Simulation summary

cadmium manganese oxide (Cd3MnO4) (space group Pm-3m, cubic) / r²SCAN / maximum site-projected spin moment: 4.527 Bohr magnetons
titanium tantalum vanadium oxide (Ti2TaVO8) (space group Cmm2, orthorhombic) / GGA-PBEsol / density of electronic states g(E) within roughly 0.4 eV on either side of the Fermi level: 0.369 states/eV per atom / near-EF spin polarization: 81.66 % / maximum site-projected spin moment: 1.229 Bohr magnetons
TiSi3C4 (space group P3m1, trigonal) / GFN1-xTB (tight binding) / electron band mass: 1.14 m_0
Ag6GeCrS8 (space group Pm, monoclinic) / GGA-PBEsol / D_calc: 5.054 g/cm³ / average nearest-neighbor distance: 2.276 Å / lattice parameter a: 6.553 Å / lattice parameter b: 7.672 Å / c-axis length: 6.721 Å / conventional-cell β: 90.83 °
scandium iron nitride (Sc5FeN6) (space group P-3m1, trigonal) / DFT-LDA / maximum site-projected spin moment: 0.916 Bohr magnetons
intermetallic PtPdAu2 (space group P2/m, monoclinic), -0.75% strain applied along the [100] axis / DFT-LDA (remark: doubtful: the average over energy may be far from the value at the Fermi level itself, and can even change the other way) / density of electronic states g(E) within roughly 0.4 eV on either side of the Fermi level: 0.623 states/eV per atom
SrFeCO2 (space group P4/mmm), -3% uniaxial strain along [001] / revTPSS / theoretical Eg: 0.00 eV
GaSbP2 (space group P-4m2, tetragonal) / PET-OMat-S (machine-learned potential) (remark: without LO-TO splitting) / ω_max(Γ): 296 1/cm
omega-Nb (space group P6/mmm) / GGA-PBE (remark: without LO-TO splitting) / ω_max(Γ): 190 1/cm
PbCdSeTe (space group R3m, rhombohedral) / DFT-LDA / Hill-averaged shear modulus GH: 25.00 GPa / modulus of elasticity (Hill average): 65.85 GPa / elastic stiffness constant C11: 93.79 GPa / elastic stiffness constant C12: 42.10 GPa / elastic stiffness constant C13: 46.91 GPa / elastic stiffness constant C33: 80.79 GPa
rock-salt AgCl (space group Fm-3m) / PET-OMat-S (machine-learned potential) / Hill-averaged shear modulus GH: 7.82 GPa / modulus of elasticity (Hill average): 22.08 GPa / elastic stiffness constant C11: 51.87 GPa / elastic stiffness constant C12: 36.53 GPa / elastic stiffness constant C44: 7.92 GPa / Poisson's ratio νH in the Hill approximation: 0.412 [experiment: shear modulus = 7.1 GPa, Young's modulus = 20 GPa, C11 = 60.1 GPa (NaCl type, single crystal, 298 K), C12 = 36.2 GPa (NaCl type, single crystal, 298 K), C44 = 6.2 GPa (295 K), Poisson's ratio = 0.41 (cerargyrite)]
intermetallic Ru2CoNi (space group P4/mmm, tetragonal) / GGA-PBE / ΔEf: 0.30 eV atom⁻¹
ZrGe2SiO8 (space group Immm, orthorhombic) / rigid-ion Morse (force field) / volume: 10.0 A^3/atom
orthorhombic tridymite (silica) (space group C222_1, orthorhombic), +1.5% strain applied along the [100] axis / GGA-PBE / volume: 16.0 A^3/atom [experiment: unstrained SiO2 (C2221): volume = 15.08 Å³/atom (diffraction)]
sodium tantalum niobium oxide (Na2TaNbO6) (space group C2, monoclinic) / SevenNet-l3i5 (machine-learned potential) / volume: 14.1 A^3/atom
Zr2S3Se (space group P3m1, trigonal) / PBE+D3(BJ) / elastic stiffness constant C13: 9.14 GPa / elastic stiffness constant C33: 46.21 GPa / elastic stiffness constant C44: 12.89 GPa
bismuth oxyselenide (Bi2O2Se) (space group I4/mmm, tetragonal), shear strain of +3% between the [100] and [001] directions / GGA-PBE / average nearest-neighbor distance: 2.506 Å / shortest Se nearest-neighbour distance: 3.254 Å / distance from Se to its farthest first-shell neighbor: 3.925 Å
intermetallic Fe7Sn4 (space group P-6m2, hexagonal) / PET-OMat-S (machine-learned potential) / volume: 15.7 A^3/atom
Ge2N2O (space group Cmc2_1, orthorhombic) / GGA-PBEsol / volume: 14.0 A^3/atom [experiment: volume = 13.68 Å³/atom (diffraction)]
SnGeN2 (space group Ima2, orthorhombic), (001)-plane biaxial strain: -2.25% / DFT-LDA / hole conductivity effective mass (directional harmonic mean): 0.610 m_0
potassium sodium chloride (K2NaCl3) (space group I4/mmm, tetragonal), (001)-plane biaxial strain: -2% / GGA-PBE / hole conductivity effective mass (directional harmonic mean): 1.827 m_0 / energy relative to the unstrained structure: 4.805 meV/atom / average in-plane stress (tensile positive): -1.021 GPa
scandium gallium aluminum oxide (ScGa2AlO6) (space group Cm, monoclinic), (001)-plane biaxial strain: +4.5% / HSEsol / theoretical smallest direct gap: 4.491 eV
cadmium mercury beryllium sulfide (CdHgBe2S4) (space group P3m1, trigonal), -1.5% strain applied along the [0001] axis / HSE06@PBE / theoretical smallest direct gap: 2.060 eV
AlBNAs (space group P-6m2, hexagonal) / PBE+D3(BJ) / hole conductivity effective mass (directional harmonic mean): 0.154 m_0